| Crystal | Symmetry | Case | lab value | Functional | Remark | Volume [Å³/atom] |
|---|---|---|---|---|---|---|
| RhCo | Cmmm | - | - | DFT (LDA) | - | 12 |
| PtNi3Si4 | R3, rhombohedral | - | - | DFT-PBEsol | - | 12 |
| PdCo2Ni | P21/m | +2% biaxial strain in the (100) plane | - | EAM (force field) | - | 12 |
| wurtzite ZnS | - | - | volume 19.81 Å³/atom (diffraction) | PET-OMat-S (machine-learned potential) | - | 20 |
| SrAl2TiO6 | P4/mmm, tetragonal | - | - | PET-OMAD-S (machine-learned potential) | - | 10 |
| KCrO2 | C2/m, monoclinic | -2% (100) biaxial strain | unstrained KCrO2 (R-3m): volume 11.97 Å³/atom (diffraction) | PET-OMat-S (machine-learned potential) | - | 12 |
| Li3Pt | Fm-3m, cubic | - | - | r2SCAN+SOC | - | 14 |
| TaNbO5 | Pmc21 | +2.4% biaxial strain in the (010) plane | - | PET-MAD-S 1.6 (machine-learned potential) | - | 18 |
| NaLiNb2O6 | R3, rhombohedral | -0.75% (11-20) biaxial strain | - | DFT-PBEsol | - | 11 |
| LaYO3 | P-3m1, trigonal | +1% (10-10) biaxial strain | - | MACE-MPA-0 (machine-learned potential) | - | 15 |
| BiCuSeO | P4/nmm | at 4 GPa | - | PET-OMat-S+D3(BJ) (machine-learned potential) | - | 16 |
| wurtzite InN | P63mc, hexagonal | - | volume 15.39 Å³/atom (diffraction) | DFT-r2SCAN | - | 16 |
| SnSi2O6 | C2, monoclinic | - | - | rigid-ion Morse (force field) | doubtful: it relaxed to a cell whose proportions differ from the given one's by over 8% | 15 |
| Sb2Te3 | R-3m, rhombohedral | - | volume 31.24 Å³/atom (diffraction) | PBE+D3(BJ) | - | 31 |
| Zn4S3O | Cm | -2.4% biaxial strain in the (010) plane | - | PET-OMAD-S (machine-learned potential) | - | 17 |
| HfSi2N4 | I-42d, tetragonal | - | - | SevenNet-0 (machine-learned potential) | - | 11 |
| Sc2Zn2CP2 | P-6m2 | -3.6% biaxial strain in the (0001) plane | - | PET-MAD-S 1.6 (machine-learned potential) | - | 16 |
| zinc blende AlSb | - | - | volume 28.86 Å³/atom (diffraction) | PET-MAD-S 1.6 (machine-learned potential) | - | 30 |
| GaSc3N4 | P-43m | - | - | AM05 | - | 14 |
| AlBNAs | R3m, rhombohedral | at p = 1 GPa | - | r2SCAN+rVV10 | - | 13 |
| B20 RuGe | P213 | +1.5% biaxial strain in the (001) plane | - | PET-OMat-S (machine-learned potential) | - | 15 |
| Ag2In2SeTe3 | C2 | - | - | DFT-PBEsol | - | 31 |
| TaNb2VN4 | R3m, rhombohedral | at p = 1.5 GPa | - | SCAN | - | 10 |
| Hf2Zr2NbN5 | R3m, rhombohedral | - | - | DFT-r2SCAN | - | 12 |
| h-WO3 | P6/mmm, hexagonal | at p = 8 GPa | WO3 (P6/mmm) at ambient pressure: volume 14.99 Å³/atom (diffraction) | DFT-PBE | - | 14 |
| B2 NiMn | Pm-3m | -1.5% uniaxial strain along [111] | unstrained NiMn (Pm-3m): volume 13.23 Å³/atom (diffraction) | MACE-MPA-0 (machine-learned potential) | - | 13 |
| cubic BaTiO3 | - | Pm-3m starting model | volume 13.14 Å³/atom (298 K, diffraction) | SevenNet-0 (machine-learned potential) | - | 13 |
| In2Ga2PSbAs2 | C2 | at 2 GPa | - | DFT-PBE | - | 26 |
| ordered Hf0.25Zr0.75S2 | Pmm2, orthorhombic | - | - | SevenNet-l3i5 (machine-learned potential) | - | 21 |
| ZrNF | F-43m, cubic | uniaxial strain ε = -1% along [001] | - | DFT-PBEsol | - | 11 |
| AlTaO4 | C2/c, monoclinic | - | AlTaO4 (C2/m): volume 11.73 Å³/atom (diffraction) | PET-OMat-S (machine-learned potential) | doubtful | 10 |
| W2MoO9 | P4/mmm | - | - | RPBE | - | 14 |